Simulation summary

Q: What does HSE06 give for He_i⁰ in NbFr2SeBr5 (space group No. 107) (supercell of 36 atoms)?
A: The calculated largest gap near EF is 2.322 eV and the calculated HOMO-LUMO energy gap ΔEHL is 2.322 eV.

Q: What does rVV10 give for Ge_Bi (site 2 of 5) in Bi5SbS4Te5 (space group No. 8) (10% Ge-doped)?
A: The calculated largest gap near EF is 0.229 eV and the calculated HOMO-LUMO energy gap ΔEHL is 0.000 eV.

Q: What does r2SCAN50 give for V_S⁰ (site 2 of 3) in SnHf2S3Se3 (space group No. 156) (supercell of 63 atoms)?
A: The calculated largest gap near EF is 3.654 eV and the calculated HOMO-LUMO energy gap ΔEHL is 3.654 eV.

Task: estimate the HSE06 result for S_N in Th2NBiO (space group No. 119) (1-in-5 replacement).
Answer: calculated largest gap near EF 0.722 eV and calculated HOMO-LUMO energy gap ΔEHL 0.000 eV

Task: estimate the optB86b-vdW result for O_S (4-fold site) in ZnSnS2 (space group No. 186) (25% O-doped).
Answer: calculated largest gap near EF 0.704 eV and calculated HOMO-LUMO energy gap ΔEHL 0.704 eV

Q: What does M08-HX give for CuTaO3 (space group C2/m)?
A: The calculated largest gap near EF is 6.016 eV and the calculated HOMO-LUMO energy gap ΔEHL is 6.016 eV.
As measured, CuTaO3 (R-3c) has a band gap of 2.23 eV (powder, diffuse reflectance).

Task: estimate the LDA result for S_Te (site 3 of 3) in CdPb5Se3Te3 (space group No. 156) (1-in-12 replacement).
Answer: calculated largest gap near EF 0.449 eV and calculated HOMO-LUMO energy gap ΔEHL 0.449 eV

Task: estimate the LDA result for Cd_Al (next to 4 As) in ordered AlP0.25As0.75 (space group No. 115) (1-in-16 replacement).
Answer: calculated largest gap near EF 1.029 eV and calculated HOMO-LUMO energy gap ΔEHL 0.000 eV

Q: What does revM06 give for Cr substituting for Cd in stannite Cu2CdSnS4 (space group I-42m) (1 in 4)?
A: The calculated largest gap near EF is 2.806 eV, the calculated HOMO-LUMO energy gap ΔEHL is 2.806 eV, the net spin magnetization integrated over the cell is 4 μ_B and the max. atomic spin moment ms is 3.724 μ_B.
In the lab, undoped Cu2CdSnS4 (tetragonal, I-42m) shows a band gap of 1.4 eV.

Q: What does PBEsol+D3(BJ) give for Ge_P in H6PNO4 (space group No. 122) (1-in-4 replacement) (remark: doubtful: the cell's symmetry or starting geometry may have kept it from a lower structure)?
A: The calculated largest gap near EF is 4.875 eV and the calculated HOMO-LUMO energy gap ΔEHL is 0.000 eV.
Experiment gives undoped H6PNO4 (I-42d) an optical gap of 6.8 eV (approximate one-photon absorption edge).

Task: estimate the HSE12 result for W_Si in Zn2SiO4 phase II (1-in-4 replacement).
Answer: calculated largest gap near EF 3.641 eV, calculated HOMO-LUMO energy gap ΔEHL 0.829 eV, net spin magnetization integrated over the cell 2 μ_B and max. atomic spin moment ms 0.951 μ_B
As measured, undoped Zn2SiO4 (willemite, R-3) has a band gap of 5.4 eV.

Q: What does r²SCAN give for ordered Ag2BiSbTe0.5Se3.5 (space group No. 1) (middle pair)?
A: The calculated largest gap near EF is 0.236 eV and the calculated HOMO-LUMO energy gap ΔEHL is 0.236 eV.

Task: estimate the HSE06 result for ordered In0.25Al0.75As0.75Sb0.25 (space group No. 160).
Answer: calculated largest gap near EF 1.148 eV and calculated HOMO-LUMO energy gap ΔEHL 1.148 eV

Q: What does LDA give for Ir_Cu in AlCuTe2 (space group No. 122) (1-in-8 replacement)?
A: The calculated largest gap near EF is 0.545 eV and the calculated HOMO-LUMO energy gap ΔEHL is 0.000 eV.
In experiments on undoped AlCuTe2 (I-42d), the band gap is 2.06 eV.

Q: What does HSE06@PBE give for V_O⁰ (site 3 of 6) in ordered Mg0.125Zn0.875O (space group No. 8) (supercell of 32 atoms)?
A: The calculated largest gap near EF is 2.636 eV and the calculated HOMO-LUMO energy gap ΔEHL is 2.636 eV.

Task: estimate the M08-SO result for NbBaO3 (space group No. 194) (remark: doubtful).
Answer: calculated largest gap near EF 3.526 eV

Q: What does HSE06 give for Si_As in ordered Ga0.75Al0.25P0.5As0.5 (space group No. 38) (1-in-8 replacement)?
A: The calculated largest gap near EF is 1.432 eV and the calculated HOMO-LUMO energy gap ΔEHL is 0.000 eV.

Task: estimate the HSE06 result for S_i⁰ in ordered HgS0.5Se0.25Te0.25 (space group No. 25) (supercell of 32 atoms).
Answer: calculated largest gap near EF 0.648 eV and calculated HOMO-LUMO energy gap ΔEHL 0.648 eV

Task: estimate the r2SCAN+D3(BJ)-ATM result for Si_Ga (site 1 of 2) in AlGaBAs3 (space group No. 6) (1-in-4 replacement).
Answer: calculated largest gap near EF 0.930 eV and calculated HOMO-LUMO energy gap ΔEHL 0.000 eV

Task: estimate the WC result for Si_Sb (site 2 of 7) in Al6InSb7 (space group No. 160) (14.3% Si-doped).
Answer: calculated largest gap near EF 0.627 eV and calculated HOMO-LUMO energy gap ΔEHL 0.000 eV

Task: estimate the r²SCAN result for ordered Cd1.5Zn6.5AuSe6Te3 (space group No. 8) (middle pair).
Answer: calculated largest gap near EF 1.022 eV and calculated HOMO-LUMO energy gap ΔEHL 0.000 eV

Task: estimate the LDA result for HgCd3Mg2Te6 (space group No. 115).
Answer: calculated largest gap near EF 0.721 eV and calculated HOMO-LUMO energy gap ΔEHL 0.721 eV

Task: estimate the r2SCAN+D3(BJ) result for GaAl7P8 (space group P3m1).
Answer: calculated largest gap near EF 2.059 eV and calculated HOMO-LUMO energy gap ΔEHL 2.059 eV

Q: What does LDA give for H_i⁰ in dolomite-type CaB2SnO6 (supercell of 40 atoms)?
A: The calculated largest gap near EF is 2.398 eV and the calculated HOMO-LUMO energy gap ΔEHL is 0.169 eV.

Task: estimate the HSE06 result for Sn_Ge in thortveitite-type Sc2Ge2O7 (space group No. 12) (1-in-6 replacement).
Answer: calculated largest gap near EF 5.886 eV and calculated HOMO-LUMO energy gap ΔEHL 5.886 eV

Q: What does r²SCAN give for Rb_Cs in PbMgKCs (space group No. 11) (12.5% Rb-doped)?
A: The calculated largest gap near EF is 0.306 eV and the calculated HOMO-LUMO energy gap ΔEHL is 0.306 eV.

Q: What does PBEsol give for V_Br⁰ (site 2 of 2) in AuCs4Br3 (space group No. 65) (supercell of 32 atoms)?
A: The calculated largest gap near EF is 2.941 eV and the calculated HOMO-LUMO energy gap ΔEHL is 0.197 eV.

Task: estimate the HSE06 result for M-TaYO4.
Answer: calculated largest gap near EF 5.736 eV and calculated HOMO-LUMO energy gap ΔEHL 5.736 eV
As measured, it has a band gap of 5.0 eV (transmittance).

Task: estimate the rVV10 result for Sb3AsS6 (space group No. 11).
Answer: calculated largest gap near EF 0.269 eV and calculated HOMO-LUMO energy gap ΔEHL 0.269 eV

Q: What does mBJ give for ordered Cd0.25Zn0.75Se (space group No. 160)?
A: The calculated largest gap near EF is 2.247 eV and the calculated HOMO-LUMO energy gap ΔEHL is 2.247 eV.
Measurements on Cd0.25Zn0.75Se (alloy, F-43m) find a band gap of 2.46 eV (film, 15 K, photoluminescence).

Task: estimate the r²SCAN result for a substitutional vanadium impurity at the Zr site in zircon-type ZrSiO4 (1-in-8 replacement).
Answer: calculated largest gap near EF 1.412 eV and calculated HOMO-LUMO energy gap ΔEHL 1.412 eV
Experimentally, undoped ZrSiO4 (body-centred tetragonal, I41/amd) has a band gap of 6.5 eV (approximate experimental value).

Task: estimate the DD-RSH-CAM result for Ce_Ti in cubic perovskite TiSrO3 (1-in-8 replacement).
Answer: calculated largest gap near EF 4.423 eV and calculated HOMO-LUMO energy gap ΔEHL 4.423 eV
Measurements on undoped TiSrO3 (perovskite, Pm-3m) find a band gap of 3.3 eV.